DFT results

Q: What does HSE06 hybrid DFT give for Cs1 In1 K1 O4 Sc1 (space group P-1, #2)?
A: The volume is 15.5 Å³ per atom.

Task: estimate the DFT (PBEsol) result for Zr3Mn2Zn (space group P4/mmm).
Answer: volume 16.4 Å³ per atom

Task: estimate the HSE06 hybrid DFT result for F5 K1 Mn1 Rb1 (space group Pmmm, #47).
Answer: volume 18.7 Å³ per atom

Task: estimate the MACE-MPA-0 (machine-learned potential) result for W4MoSi10 (space group C2/m).
Answer: volume 13.5 Å³ per atom

Q: What does SevenNet-0 (machine-learned potential) give for Ag1 Cu10 Pt1 (space group I4/mmm, #139)?
A: The volume is 12.7 Å³ per atom.

Q: What does GAM give for Mg6 S1 Se5 (space group C2/m, #12)?
A: The volume is 20.9 Å³ per atom.

Q: What does DFT (PBEsol) give for ZrNbNi2Si4 (space group P4mm)?
A: The volume is 14.2 Å³ per atom.

Task: estimate the DFT (PBEsol) result for Ir1 Ni1 O6 Sr2 (space group I4/m, #87).
Answer: volume 11.8 Å³ per atom

Task: estimate the r2SCAN+D3(BJ) result for ordered HfTe0.5S1.5 (space group P-3m1, #164).
Answer: volume 25.0 Å³ per atom

Task: estimate the DFT (PBEsol) result for Au3In5Sb (space group Imm2).
Answer: volume 23.7 Å³ per atom

Q: What does r2SCAN+D3(BJ) give for Br1 Cl1 Th1 (space group P21/m, #11)?
A: The volume is 28.0 Å³ per atom.

Task: estimate the r2SCAN meta-GGA result for Cd1 Hf1 Pt1 (space group P21/m, #11).
Answer: volume 18.5 Å³ per atom

Task: estimate the HSE06 hybrid DFT result for Ag2CdSiTe4 (space group I-42m).
Answer: volume 31.6 Å³ per atom

Q: What does DFT (PBEsol) give for C1 Ge4 Sn1 (space group I-4m2, #119)?
A: The volume is 20.5 Å³ per atom.

Task: estimate the MS-PBEl result for La2 Li1 Mg1 Rh2 Si4 (space group C222, #21).
Answer: volume 18.3 Å³ per atom

Q: What does CHGNet 0.3.0 (machine-learned potential) give for VGe2O6 (space group C2/c)?
A: The volume is 13.1 Å³ per atom.

Q: What does rVV10 give for Pt3S3Te2Se (space group Cm)?
A: The volume is 22.6 Å³ per atom.

Q: What does SOGGA give for ordered MnAl0.5Ga0.5Ge (space group Imma, #74)?
A: The volume is 14.3 Å³ per atom.

Task: estimate the HISS result for Cu4 Pd5 Pt1 (space group P2/m, #10).
Answer: volume 13.9 Å³ per atom

Task: estimate the r2SCAN meta-GGA result for Gd1 Ge2 Pt2 (space group P4/nmm, #129).
Answer: volume 18.6 Å³ per atom

Task: estimate the DFT (PBEsol) result for AgCuF6 (space group R-3).
Answer: volume 13.4 Å³ per atom

Task: estimate the DFT (PBEsol) result for V (space group Im-3m).
Answer: volume 13.0 Å³ per atom
When V (Im-3m) is measured, the volume is 13.85 Å³/atom (300 K, diffraction).

Task: estimate the r2SCAN meta-GGA result for C4 Si3 W1 (space group Cm, #8).
Answer: volume 11.1 Å³ per atom

Task: estimate the MACE-MPA-0 (machine-learned potential) result for In2 La6 Pd1 (space group P-62m, #189).
Answer: volume 31.8 Å³ per atom

Task: estimate the MACE-MPA-0 (machine-learned potential) result for ordered Cd0.5Hg0.5S (space group R-3m, #166).
Answer: volume 27.5 Å³ per atom

Task: estimate the DFT (PBEsol) result for Ba2 Cu1 Ir1 S6 (space group I4/m, #87).
Answer: volume 21.9 Å³ per atom

Task: estimate the r2SCAN+D4 result for Cd1 S3 Zn2 (space group R3m, #160).
Answer: volume 21.2 Å³ per atom

Task: estimate the PET-MAD-S 1.6 (machine-learned potential) result for LaAs2 (space group P21/c).
Answer: volume 25.5 Å³ per atom
Experiment gives LaAs2 (Cc) a volume of 24.90 Å³/atom (295 K, diffraction).

Task: estimate the DFT-LDA result for Co1 Ge1 Sc2 Si1 (space group C2/m, #12).
Answer: volume 15.5 Å³ per atom

Q: What does DFT (PBEsol) give for Al1 In2 Ir4 Sn3 (space group P2/m, #10)?
A: The volume is 18.6 Å³ per atom.

Q: What does PET-OMAD-S (machine-learned potential) give for Mg1 N2 Zr1 (space group I41/amd, #141)?
A: The volume is 11.3 Å³ per atom.

Q: What does SevenNet-0 (machine-learned potential) give for Ag1 Cu5 Ni2 (space group Pmm2, #25)?
A: The volume is 12.3 Å³ per atom.